First-principles data

[r²SCAN+D3(BJ)] Nb₂CSe₂ (R3̄m, no. 166), (0001) in-plane biaxial strain of +2%, no out-of-plane cell relaxation: energy relative to the unstrained cell = 12.74 meV/atom, mean in-plane stress, positive in tension = 5.785 GPa
[hybrid DFT (HSE06)] PtNi₂CuAl₄ (P4mm, no. 99): formation energy = -0.69 eV per atom
[DFT-PBEsol] LiPtSn (F4̄3m, no. 216): density of states within about 0.2 eV of the Fermi level = 0.458 states/eV per atom, mean Fermi velocity = 8.508 10⁵ m/s, shear modulus (Hill average) = 15.43 GPa, Young's modulus (Hill average) = 43.77 GPa, elastic constant C11 = 109.4 GPa, elastic constant C12 = 78.72 GPa
[vdW-DF2] ordered InSe₁.₂₅S₀.₇₅ (Cm, no. 8), ordered, space group Cm, 33% unlike pairs (remark: doubtful: it includes the strain energy of another functional's geometry): energy relative to the Cm order with 44% unlike pairs = -0.055 meV/atom
[DFT (r2SCAN)] Sc4SbTe3 (Pmm2): elastic Debye temperature = 302.1 K
[hybrid DFT (HSE06)] RuGe₄ (P3₁21, no. 152): volume = 17.2 Å³ per atom
[DFT-PBEsol] Ca₂LaYGa₄Si₄ (C2/m, no. 12): density of states within about 0.4 eV of the Fermi level = 0.357 states/eV per atom, shear modulus (Hill average) = 44.94 GPa, Young's modulus (Hill average) = 109.2 GPa, Poisson's ratio (Hill average) = 0.215, longitudinal speed of sound in a polycrystal = 5.154 km/s, transverse speed of sound in a polycrystal = 3.105 km/s
[PET-OMAD-S (machine-learned potential)] NbRuGe (P6̄m2, no. 187): formation energy = -0.42 eV per atom
[vdW-DF-cx] Rh₄AuIn₃ (P4/mmm, no. 123) (remark: doubtful: it includes the strain energy of another functional's geometry): formation energy = -0.27 eV per atom
[DFT (LDA)] CaPdCuGa2 (I-4m2) (remark: doubtful: it includes the strain energy of another functional's geometry): formation energy = -0.51 eV per atom
[rev-vdW-DF2] W₃VS₈ (P6̄m2, no. 187): volume = 17.7 Å³ per atom
[DFT-PBEsol] Ba₅YC₆ (C2/m, no. 12): density = 5.243 g/cm³, mean distance to the nearest neighbour = 2.582 Å, lattice constant a = 6.790 Å, lattice constant b = 12.08 Å, lattice constant c = 6.991 Å, β of the conventional cell = 110.6 °
[DFT (LDA)] ScBr₂I (C2/m, no. 12), (001) in-plane biaxial strain of +2.4%, no out-of-plane cell relaxation (remark: doubtful): mean electron effective mass = 1.76 electron masses
[DFT-PBEsol] Os₂Fe₄GaSn (Amm2, no. 38), -1.2% equibiaxial strain in (010): lattice constant a = 4.225 Å, lattice constant b = 5.413 Å, lattice constant c = 9.220 Å, density = 12.48 g/cm³, mean distance to the nearest neighbour = 2.527 Å, shortest distance from Os to its first shell of neighbours = 2.554 Å
[hybrid DFT (HSE06)] LaSrZn₂Sn₂ (P3̄m1, no. 164) (remark: doubtful: it includes the strain energy of another functional's geometry): formation energy = -0.66 eV per atom
[LDA (VWN)] rock-salt rubidium fluoride: mean electron effective mass = 0.46 electron masses
[DFT (r2SCAN)] Th3P4-type hafnium(IV) nitride, +1.5% equibiaxial strain in (110): energy relative to the unstrained cell = 5.505 meV/atom, mean in-plane stress, positive in tension = 5.144 GPa
[DFT-PBEsol] Li₂SiSeO₆ (R3, no. 146): static dielectric constant = 10.1
[MACE-MPA-0 (machine-learned potential)] calcium thiogallate (CaGa₂S₄) (I422, no. 97): elastic constant C44 = 24.29 GPa, Poisson's ratio (Hill average) = 0.283
[DFT-PBEsol] manganese mononitride (MnN) (I4/mmm, no. 139): lattice constant a = 2.901 Å, lattice constant c = 4.039 Å, density = 6.735 g/cm³, mean distance to the nearest neighbour = 2.019 Å, shortest distance from N to its first shell of neighbours = 2.019 Å, longest distance from N to its first shell of neighbours = 2.052 Å [expt.: a = 2.994, c = 4.175 Å (synchrotron powder X-ray diffraction)]
[PET-MAD-S 1.6 (machine-learned potential)] BaBi2S4 (Cmcm): shear modulus (Hill average) = 21.25 GPa, Young's modulus (Hill average) = 56.44 GPa, Poisson's ratio (Hill average) = 0.328, longitudinal speed of sound in a polycrystal = 3.764 km/s, transverse speed of sound in a polycrystal = 1.905 km/s, elastic Debye temperature = 210.2 K
[MACE-MPA-0 (machine-learned potential)] perovskite magnesium metagermanate (remark: without LO-TO splitting): highest zone-center phonon frequency = 708 cm⁻¹ [expt.: MgGeO3 (R-3): highest zone-centre phonon = 719 cm⁻¹ (powder, 293 K, Raman spectroscopy)]
[DFT (LDA)] CrPt₂Cd (P4/mmm, no. 123), lattice parameters set to CrPt₂Ag values: calculated band gap = 0.00 eV
[PET-OMat-S (machine-learned potential)] La₆MoO₁₂ (R3̄, no. 148) (remark: without LO-TO splitting): highest zone-center phonon frequency = 667 cm⁻¹
[DFT (r2SCAN)] Hf₃Sn (Cmcm, no. 63): volume = 21.4 Å³ per atom
[DFT (r2SCAN)] FeSi2 (Cmce), -1.5% biaxial strain in the (100) plane: volume = 11.9 Å³ per atom [expt.: unstrained FeSi2 (Cmce): volume = 12.54 Å³/atom (diffraction)]
[DFT-PBEsol] Au₁₂Zn₃Cu (Im3̄m, no. 229), -1.2% equibiaxial strain in (001) (remark: doubtful: the k-mesh, or the interpolation on it, may be too coarse): density of states within about 0.4 eV of the Fermi level = 0.322 states/eV per atom
[SOGGA] InB₃NP₃ (Pm, no. 6), at 12 gigapascals: density of states within about 0.2 eV of the Fermi level = 0.240 states/eV per atom
[hybrid DFT (HSE06)] LaAlP2O6 (R-3m), on the lattice of LaAlB2O6: calculated smallest direct gap = 4.883 eV
[QSGW] lithium hexafluorohafnate (Li₂HfF₆) (P3̄1m, no. 162) (remark: doubtful: the step to a band edge, which was taken from another method's bands, may not hold here): calculated smallest direct gap = 13.78 eV
[DFT (r2SCAN)] In₃Ga₃NP₄As (P1, no. 1): volume = 21.4 Å³ per atom
[DFT-PBEsol] Sc₃TaSn₂ (P3̄m1, no. 164) (remark: without LO-TO splitting): highest zone-center phonon frequency = 256 cm⁻¹